crystal  symmetry  case  expt.  method  remark  result
PdNi2Al3  P4/mmm  (110) surface, 6.2 Å film  -  HSE03  -  work function 4.8 eV
monoclinic BiSb3Se4Te2  Cm  2D sheet, 3-layer stack  -  r²SCAN+rVV10  doubtful  ionization energy 5.5 eV
orthorhombic BaSeTe  Imm2  V_Ba⁰ center (next to 3 Se and 4 Te), 36-site supercell  -  r²SCAN+D4  -  density of states within about 0.4 eV of the Fermi level 0.232 states/eV per atom
tetragonal BiGa2Sn2 (101) surface  I4/mmm  t_film = 7.5 Å  -  GGA-PBEsol  -  surface energy 0.4 J/m2
Sc2RhPd  Immm  -  -  PET-MAD-S 1.6 (machine-learned potential)  -  elastic constant C44 46.10 GPa; Poisson's ratio (Hill average) 0.342; longitudinal speed of sound in a polycrystal 4.994 km/s; transverse speed of sound in a polycrystal 2.450 km/s; elastic Debye temperature 317.5 K
monoclinic Al2Ga2Sr3  C2/m  -  -  GGA-PBEsol  -  density of states within about 0.4 eV of the Fermi level 0.643 states/eV per atom
pyrochlore La2O7Zr2  -  Ge_O center (next to 4 La), 1/28 substitution  -  DD-RSH-CAM  -  calculated widest gap near the Fermi level 3.200 eV; calculated gap between filled and empty levels 2.977 eV
WCo2Ni  I4/mmm  -  -  r²SCAN  -  elastic constant C33 412.5 GPa; elastic constant C44 176.8 GPa; Poisson's ratio (Hill average) 0.301; longitudinal speed of sound in a polycrystal 6.004 km/s; transverse speed of sound in a polycrystal 3.203 km/s; elastic Debye temperature 473.2 K
ZrPdIn5  P4/mmm  -  -  GGA-PBEsol  -  elastic constant C33 122.3 GPa; elastic constant C44 26.53 GPa; Poisson's ratio (Hill average) 0.367
sinoite (N2OSi2)  -  Au_Si center, 1/16 substitution  -  HSE  -  substitution energy 11.0 eV
Cu3Au-type Ir3V  -  Sb_V center, 1/8 substitution  -  HSEsol  -  density of states within about 0.4 eV of the Fermi level 0.348 states/eV per atom
FrRuF6  R-3m  (11-20) surface, 12.2 Å film  -  HLE17  -  largest spin moment on one atom 2.210 μB
tetragonal Mg4ScZn5 (110) surface  P4/mmm  t_film = 6.9 Å  -  GGA-PBEsol  doubtful: the cells may differ in a second way, such as a distortion that only some of them made, so their differences needn't come from the stated change  density of states within about 0.2 eV of the Fermi level 0.595 states/eV per atom
monoclinic GeN2OSi (010) surface  Cc  t_film = 5.6 Å  -  MS1  -  calculated smallest direct gap 2.600 eV
trigonal Nb2Ru  P-3m1  V_Nb⁰ center (next to 2 Nb and 6 Ru), 54-atom host supercell, Ru-rich regime  -  GGA-PBEsol  -  formation energy 2.6 eV
stannite CdCu2SiTe4  -  Re_Cd center, 1/4 substitution  -  r²SCAN  -  lattice constant a 6.117 Å; lattice constant c 11.82 Å
ilmenite CdO3Sn  R-3  In_Sn center, 1/8 substitution  -  r²SCAN  -  lattice constant a 5.493 Å; lattice constant c 14.97 Å; mean distance from the doped site to its 6 nearest neighbours 2.168 Å; change in volume per atom 0.286 %
hexagonal O8U3  -  Hf_U center, 11.1% Hf doping  O8U3 (Amm2): band gap 1.89 eV (film, UV-vis spectroscopy)  HSE  doubtful  calculated widest gap near the Fermi level 2.598 eV
hexagonal NiSiTa (10-10) surface  P-62m  t_film = 10.6 Å  -  HISS  -  work function 3.7 eV
hexagonal La2LuO6Sc  P-6m2  F_O center (next to 3 Lu), 1/24 substitution  -  GGA-PBEsol  -  net spin moment of the cell 1 μB; largest spin moment on one atom 0.050 μB
trigonal Cr3N8W5  P3m1  -  -  r²SCAN+rVV10  -  density of states within about 0.4 eV of the Fermi level 0.397 states/eV per atom; spin polarisation near the Fermi level 18.57 %; largest spin moment on one atom 1.814 μB
orthorhombic HfTa5W6 (001) surface  Immm  t_film = 20.5 Å  -  HSE  -  density of states within about 0.2 eV of the Fermi level 0.783 states/eV per atom
trigonal CGe3Si4 (11-20) surface  P3m1  t_film = 9.2 Å  -  rev-vdW-DF2  -  ionization energy 5.0 eV
tetragonal At2Cl2Cs2Sn (100) surface  I4/mmm  t_film = 11.1 Å  -  TM  -  electron affinity 2.8 eV